Simulation summary

MACE-MPA-0 (machine-learned potential) gives IrNiCu2 (Pmm2) a softest optical mode frequency at q = 0 (negative if unstable) of 95.14 1/cm.

MACE-MPA-0 (machine-learned potential) predicts that RuNi3SiGe3 (Pm) has a softest optical mode frequency at q = 0 (negative if unstable) of 100.8 1/cm.

RPBE gives hexagonal Na3Sb (P63/mmc) a softest optical mode frequency at q = 0 (negative if unstable) of 43.86 1/cm.

GFN1-xTB (tight binding) predicts that Ge7C (#12) has a softest optical mode frequency at q = 0 (negative if unstable) of 45.94 1/cm.

PBEsol gives KCaBi (#129) a softest optical mode frequency at q = 0 (negative if unstable) of 53.49 1/cm.

SevenNet-l3i5+D3(BJ) (machine-learned potential) predicts that HgCd3S2Se2 (#156) (+2% isotropic strain within the (0001) plane) has a softest optical mode frequency at q = 0 (negative if unstable) of 23.54 1/cm.

PET-MAD-S 1.6 (machine-learned potential) predicts that Hf4Si3Ge (#10) has a softest optical mode frequency at q = 0 (negative if unstable) of -132.7 1/cm.

SevenNet-l3i5 (machine-learned potential) predicts that CoPd2Ni (#8) has a softest optical mode frequency at q = 0 (negative if unstable) of 93.95 1/cm.

r2SCAN predicts that purple plague (AuAl2) (Fm-3m) has a softest optical mode frequency at q = 0 (negative if unstable) of 230.4 1/cm.

WC predicts that CdZnS2 (R3m) has a softest optical mode frequency at q = 0 (negative if unstable) of 50.73 1/cm.

PBEsol gives tetragonal perovskite PbTiO3 ((110) biaxial strain, ε∥ = -1.5%, ε⊥ = 0) a softest optical mode frequency at q = 0 (negative if unstable) of 86.70 1/cm, an average high-frequency dielectric constant of 7.418 and a mean long-wavelength refractive index of 2.724. Experiment gives unstrained PbTiO3 (P4mm) an electronic permittivity of 7 (300 K). Experiment gives unstrained PbTiO3 (tetragonal, P4mm) a refractive index of 2.75 (at 589 nm).

PBE gives L10 TiAl a softest optical mode frequency at q = 0 (negative if unstable) of 262.1 1/cm.

MACE-MPA-0 (machine-learned potential) predicts that Cu2CoAg (#47) has a softest optical mode frequency at q = 0 (negative if unstable) of 104.9 1/cm.

PET-OMat-S (machine-learned potential) gives GaAlP2 (#156) a softest optical mode frequency at q = 0 (negative if unstable) of 88.96 1/cm.

SevenNet-l3i5+D3(BJ) (machine-learned potential) gives CsCl-type CsAu (uniaxial ε_[001] = +2.4%, ε⊥ = 0) a softest optical mode frequency at q = 0 (negative if unstable) of 56.03 1/cm.

PBE gives MgSnN2 (#115) a softest optical mode frequency at q = 0 (negative if unstable) of 194.3 1/cm.

PBE predicts that TiSi2C3 (#119) ((001) biaxial strain, ε∥ = +2%, ε⊥ = 0) has a softest optical mode frequency at q = 0 (negative if unstable) of 219.4 1/cm.

MACE-MPA-0 (machine-learned potential) gives α-W2C (#164) ((0001) biaxial strain, ε∥ = +1.6%, ε⊥ = 0) a softest optical mode frequency at q = 0 (negative if unstable) of 69.51 1/cm.

MACE-MPA-0 (machine-learned potential) predicts that NbTa2Ge2Si4 (#5) has a softest optical mode frequency at q = 0 (negative if unstable) of 113.7 1/cm.

PBEsol predicts that a sheet of SnSiSSe3 has a softest optical mode frequency at q = 0 (negative if unstable) of 87.15 1/cm.

PBE gives AlZn (#187) (remark: doubtful: the result may have an error that comes from the set-up or the analysis) a softest optical mode frequency at q = 0 (negative if unstable) of 152.2 1/cm.

PBE gives BAl3N4 (#25) a softest optical mode frequency at q = 0 (negative if unstable) of 205.2 1/cm.

AM05 predicts that Ge3Si5 (#35) has a softest optical mode frequency at q = 0 (negative if unstable) of 86.72 1/cm.

PBE gives K2NaAlF6 (#225) a softest optical mode frequency at q = 0 (negative if unstable) of 43.37 1/cm, an average high-frequency dielectric constant of 1.967, a mean long-wavelength refractive index of 1.402 and a birefringence Δn (ne − no) of 0.000. In experiments on it, the refractive index is 1.376 (at 589 nm).

PBEsol predicts that AlBN2 (#156) (under 4 GPa) has a softest optical mode frequency at q = 0 (negative if unstable) of 301.2 1/cm and an average high-frequency dielectric constant of 4.916.

MACE-MPA-0 (machine-learned potential) gives Lu2TiAlO6 (#87) a softest optical mode frequency at q = 0 (negative if unstable) of -209.4 1/cm.

PBEsol predicts that Li2BiPF12 (#2) has a softest optical mode frequency at q = 0 (negative if unstable) of 68.54 1/cm.

r2SCAN gives a 2D form of GaTe (under an in-plane biaxial strain of +1.5%) a softest optical mode frequency at q = 0 (negative if unstable) of 44.37 1/cm.

PBE predicts that w-BN (P63mc) (-1.5% biaxial strain in the (0001) plane) has a softest optical mode frequency at q = 0 (negative if unstable) of 473.8 1/cm and an average high-frequency dielectric constant of 4.607. In the lab, unstrained BN (phase not stated) shows an electronic permittivity of 4.5 (optical dielectric constant).

PET-OMAD-S (machine-learned potential) gives In2Ga3AuBi6 (#156) a softest optical mode frequency at q = 0 (negative if unstable) of 12.98 1/cm.

PBEsol predicts that TiO2 (P6222) (-1.5% biaxial strain in the (11-20) plane) has a softest optical mode frequency at q = 0 (negative if unstable) of -48.01 1/cm, an average high-frequency dielectric constant of 3.663 and a mean long-wavelength refractive index of 1.914. Experiment gives unstrained TiO2 (P42/mnm) an electronic permittivity of 6.34 (average over crystal directions). Experiment gives unstrained TiO2 (anatase, I41/amd) a refractive index of 2.55 (visible).

PET-OMat-S (machine-learned potential) predicts that ZrNb2MoN4 (#8) has a softest optical mode frequency at q = 0 (negative if unstable) of 119.9 1/cm.